Calculations on Cs₃AuS (cesium gold sulfide) (P6₃/mmc, hexagonal) with PBE yield a hole mass (harmonic mean over directions) of 3.393 m_e.

With PET-MAD-S 1.6 (machine-learned potential), we obtain for STiO₄ (Cmmm, orthorhombic) a volume of 10.0 Å³ per atom.

Calculations on a freestanding sheet of In₂SeS (biaxially strained in plane by -1.5%) with HSE06@PBE yield a calculated smallest direct gap of 2.955 eV.

Calculations on GaAlO3 (R3c) (-3% uniaxial strain along [0001]) with PBE (remark: doubtful) yield a uniaxial stress, positive in tension of -9.857 GPa.

With rigid-ion Morse (force field), we obtain for GeSi₃O₈ (C2, monoclinic) a volume of 14.5 Å³ per atom.

Calculations on a freestanding sheet of CrTe₂ (chromium telluride) (uniaxial Δa/a_0 = +0.8%, with a the shortest lattice vector) with PBE yield a density of states within about 0.2 eV of the Fermi level of 0.584 states/eV per atom, a spin polarisation near the Fermi level of 67.42 % and a largest spin moment on one atom of 2.691 μB.

With r2SCAN, we obtain for WO3 (P4/nmm) (-1.5% biaxial strain in the (100) plane) (remark: doubtful) a hole mass (harmonic mean over directions) of 1.613 m_e.

Measurements on BaCdAs2O7 (P-1) find a = 5.811, b = 7.295, c = 7.72 Å (single crystal, single-crystal X-ray diffraction, on the paper's own axes). With PBEsol, we obtain for BaCdAs₂O₇ (P1̄, triclinic) ((001) in-plane biaxial strain of +1.5%) a lattice constant a of 5.908 Å, a lattice constant b of 7.435 Å, a lattice constant c of 7.632 Å, a density of 5.204 g/cm³, a mean distance to the nearest neighbour of 1.847 Å and a shortest distance from As to its first shell of neighbours of 1.691 Å.

With LDA, we obtain for TiSi (titanium silicide) (Cmmm, orthorhombic) a density of states within about 0.2 eV of the Fermi level of 0.541 states/eV per atom.

When MnTe (P63/mmc) is measured, the ordered moment is 4.62 μB (for Mn, at 2 K, by neutron diffraction, on a single crystal). Calculations on MnTe (P63/mmc) with PW91 yield a largest spin moment on one atom of 3.604 μB.

Calculations on GaAl₂N₃ (gallium aluminum nitride) (Cm, monoclinic) (ordered Cm structure with 50% unlike-atom pairs) with PBE yield a lattice constant a of 11.58 Å, a lattice constant b of 3.159 Å, a lattice constant c of 7.477 Å, a density of 4.165 g/cm³, a mean distance to the nearest neighbour of 1.912 Å and a β of the conventional cell of 104.9 °.

As measured, Ni (Fm-3m) has an ordered moment of 0.6 μB (for Ni, reduced to saturation at 0 K). Calculations on fcc Ni with r2SCAN yield a density of states within about 0.2 eV of the Fermi level of 1.285 states/eV per atom, a mean Fermi velocity of 3.426 10⁵ m/s, a spin polarisation near the Fermi level of -77.56 % and a largest spin moment on one atom of 0.720 μB.

Calculations on a sheet of WSSe with PBEsol (remark: doubtful) yield a work function of 4.83 eV.

With revPBE+D3(BJ), we obtain for Zn₂GeSiN₄ (Pc, monoclinic) ((010) in-plane biaxial strain of -3%) a hole mass (harmonic mean over directions) of 1.090 m_e.

With PBE, we obtain for CsVAs2Te7 (C2) a lattice constant a of 10.80 Å, a lattice constant b of 11.72 Å, a lattice constant c of 7.583 Å, a density of 4.318 g/cm³, a mean distance to the nearest neighbour of 2.771 Å and a β of the conventional cell of 100.7 °.

Calculations on Sn₃Sb₂Te₆ (C2/m, monoclinic) ((010) in-plane biaxial strain of +0.5%) with PBEsol yield a volume of 31.9 Å³ per atom.

As measured, MgF2 (P42/mnm) has a volume of 10.88 Å³/atom (diffraction). Calculations on fluorite-type MgF2 (Fm-3m) with PBEsol yield a volume of 9.9 Å³ per atom.

Calculations on the Pd-Ag-Bi compound Pd₂AgBi (Fm3̄m, cubic) with PET-OMAD-S (machine-learned potential) (remark: without LO-TO splitting) yield a highest zone-center phonon frequency of 143 cm⁻¹.

Calculations on the Ag-Cu-Sn-Bi compound AgCuSnBi (P3m1, trigonal) with LAK (remark: doubtful: it includes the strain energy of another functional's geometry) yield a formation energy of 0.22 eV per atom.

With r2SCAN, we obtain for Na2Cu2SeTe (P4mm) a calculated smallest direct gap of 0.752 eV.

Calculations on MnWSi2 (Amm2) with PBE (remark: doubtful: it includes the strain energy of another functional's geometry) yield a formation energy of -0.07 eV per atom.

Calculations on HfAsI (P3m1, trigonal) with PBE+D3(BJ) yield a bulk modulus of 32 GPa.

Calculations on the Ni-Sn-Bi compound Ni₃Sn₂Bi₂ (Cm, monoclinic) with MACE-MPA-0 (machine-learned potential) yield a volume of 19.9 Å³ per atom.

Calculations on the Ta-Co compound TaCo₂ (Fd3̄m, cubic) ((111) in-plane biaxial strain of -0.5%) with LDA yield a net magnetic moment of 0.14 μB per atom.